PBE0@PBE run on MgZn3O4 [Amm2] finished: theoretical bandgap energy = 3.86 eV; vs experiment: Mg0.25Zn0.75O (alloy, wurtzite, P63mc): band gap 3.8 eV (film, 300 K, optical absorption)
WC run on CoZn [P6/mmm, #191], ferromagnetic order (remark: doubtful: it includes the strain energy of another functional's geometry) finished: formation energy = 0.12 eV/atom
PBE+SOC run on C [Fd-3m] (remark: without LO-TO splitting) finished: maximum zone-center phonon frequency (no LO-TO splitting) = 1316 cm^-1; vs experiment: highest zone-centre phonon 1332 cm⁻¹ (diamond, single crystal, Raman)
r2SCAN meta-GGA run on MgCdZn2S4 [P3m1], +1.5% biaxial strain in the (0001) plane finished: strain perpendicular to the (0001) plane = -1.086 %
DFT (PBE) run on Cr₆IrN₂Ru [P4/mmm, #123], (001) plane strained biaxially by +3% finished: strain perpendicular to the (001) plane = -1.635 %
rev-vdW-DF2 run on alpha2-GaTi₃, uniaxially strained by -1.5% along [11-20] finished: strain energy per atom = 1.237 meV atom⁻¹, uniaxial normal stress (compression negative) = -1.929 GPa
DFT (PBE) run on Mg2Hg2S3Se [R3m], on the lattice of Cd2Hg2S3Se finished: ⟨dNN⟩ = 2.565 angstrom, mean distance d_avg of the 4 nearest atoms from the Mg site = 2.574 angstrom
DFT (PBEsol) run on ordered Ga₀.₅Al₀.₅P [P-4m2, #115] finished: elastic stiffness coefficient c33 = 130.8 GPa, elastic stiffness coefficient c44 = 62.86 GPa
r2SCAN meta-GGA run on BaO₆PbZr₂ [Pmm2, #25], (100) plane strained biaxially by +1.5% finished: average electron effective mass = 0.70 m0
HSEsol run on VNiSi [F-43m] finished: largest on-site spin moment = 1.099 Bohr magnetons
DFT-LDA run on BiIn [Pmmn, #59], (001) plane strained biaxially by -3% finished: density of states at the Fermi energy = 0.461 states/eV per atom
optB88-vdW run on H2CoO2 [P-3m1], +1.6% biaxial strain in the (0001) plane finished: near-EF spin polarization = -99.93 %, largest on-site spin moment = 2.619 Bohr magnetons, strain energy per atom = 2.810 meV atom⁻¹, mean in-plane normal stress in the tension-positive convention = 2.557 GPa
MACE-MPA-0 (machine-learned potential) run on Ba₃Bi₂O₆ [I4/mmm, #139] (remark: without LO-TO splitting) finished: maximum zone-center phonon frequency (no LO-TO splitting) = 538 cm^-1
HSE06 hybrid DFT run on CrNbO₄ [Cmmm, #65], ferromagnetic (001) planes stacked antiferromagnetically finished: magnetic moment per atom = 0.00 μB/atom
PET-OMAD-S+D3(BJ) (machine-learned potential) run on CaLiP [P-62m, #189] finished: wavenumber of the lowest-lying optical phonon at the Brillouin zone centre (negative if imaginary) = 156.7 cm^-1
DFT (PBE) run on β1-Ni₃Si finished: atomic volume = 10.8 Å3/atom
HSE06 hybrid DFT run on PtS₆Sn₂ [P-3m1, #164] finished: theoretical smallest valence-to-conduction band gap at the same k-point = 2.222 eV
DFT (PBE) run on ordered Al₀.₇₅Ga₀.₂₅N [Pm-3m, #221], (001) plane strained biaxially by +1.5% finished: atomic volume = 8.9 Å3/atom
PET-MAD-S 1.6 (machine-learned potential) run on PbSiCSn [P3m1] finished: wavenumber of the lowest-lying optical phonon at the Brillouin zone centre (negative if imaginary) = 19.50 cm^-1
r2SCAN meta-GGA run on Co₃MoNi₃Ta [Pm, #6] finished: DOS near EF (about ±0.2 eV) = 0.702 states/eV per atom
PET-OMAD-S (machine-learned potential) run on AsGa₃N₂ [I-4m2, #119] finished: atomic volume = 14.5 Å3/atom
SCAN run on AlWMo2 [P2/m], +1.6% biaxial strain in the (100) plane, other dimensions held finished: DOS near EF (about ±0.2 eV) = 0.636 states/eV per atom, mean carrier speed at the Fermi energy = 4.363 10⁵ m/s
revPBE+D3(BJ) run on HgPbTe₂ [R3m, #160] (remark: doubtful: it includes the strain energy of another functional's geometry) finished: formation energy = 0.00 eV/atom
LDA (VWN) run on wurtzite ZnSe [P63mc] (remark: doubtful: it includes the strain energy of another functional's geometry) finished: energy relative to zinc blende = 4.81 meV atom⁻¹
MACE-MPA-0 (machine-learned potential) run on TaCoNi2Al2 [Amm2] (remark: doubtful: it relaxed to a cell whose proportions differ from the given one's by over 8%) finished: Voigt–Reuss–Hill shear modulus = 42.38 GPa, Hill Young's modulus EH = 118.0 GPa, Poisson's ratio (Voigt–Reuss–Hill average) = 0.392, isotropic aggregate VP = 5.210 km/s, transverse wave speed cT in a polycrystalline solid = 2.193 km/s, elastic Debye temperature θD = 314.7 K
r2SCAN meta-GGA run on ordered Zr₀.₅Ti₀.₅O₂ [P-4m2, #115] (remark: doubtful: it includes the strain energy of another functional's geometry) finished: formation energy = -3.44 eV/atom; vs experiment: ZrTiO4 (Pbcn): formation enthalpy -2024.1 kJ/mol (298 K)
r2SCAN meta-GGA run on CN₂TaV₂ [Amm2, #38], (001) plane strained biaxially by -2.4% finished: cell length a = 2.663 angstrom, b lattice parameter = 8.344 angstrom, c-axis length = 4.988 angstrom, crystallographic density Dx = 9.675 g/cc, ⟨dNN⟩ = 2.086 angstrom, minimum distance from Ta to its nearest neighbors = 2.140 angstrom
DFT (PBE) run on BaBi₂Mn₂ [I4/mmm, #139], (100) plane strained biaxially by +2.4% finished: largest on-site spin moment = 3.787 Bohr magnetons; vs experiment: unstrained BaBi2Mn2 (ThCr2Si2-type, I4/mmm): ordered moment 3.83 μB (single crystal, for Mn, 4 K, single-crystal neutron diffraction)
GFN1-xTB (tight binding) run on InP [Pa-3, #205] finished: atomic volume = 23.9 Å3/atom; vs experiment: InP (F-43m): volume 25.03 Å³/atom (diffraction)
r2SCAN+rVV10 run on BGaNP [P3m1, #156], under 6 GPa pressure finished: DOS near EF (about ±0.2 eV) = 0.140 states/eV per atom
PET-OMat-S+D3(BJ) (machine-learned potential) run on ordered InTe₀.₅Se₀.₅ [R3m, #160] (remark: without LO-TO splitting) finished: maximum zone-center phonon frequency (no LO-TO splitting) = 207 cm^-1
DFT (PBEsol) run on antiperovskite Ca3SnO [Pm-3m], +2.25% shear strain between [001] and [110] (remark: without LO-TO splitting) finished: maximum zone-center phonon frequency (no LO-TO splitting) = 300 cm^-1